How well do first-principles methods describe Lu8Te (P-62m)?

Lattice constant a
- calculated, r²SCAN: 8.949 Å
- experiment: 9 Å (diffraction)

Volume
- calculated, PBE: 28.72 Å³/atom
- calculated, r2SCAN+rVV10: 27.93 Å³/atom
- calculated, PET-OMat-S (machine-learned potential): 28.84 Å³/atom
- calculated, r²SCAN: 28.41 Å³/atom
- calculated, SevenNet-0 (machine-learned potential): 28.85 Å³/atom
- experiment: 28.74 Å³/atom (diffraction)

Lattice constant c
- calculated, r²SCAN: 3.69 Å
- experiment: 3.687 Å (diffraction)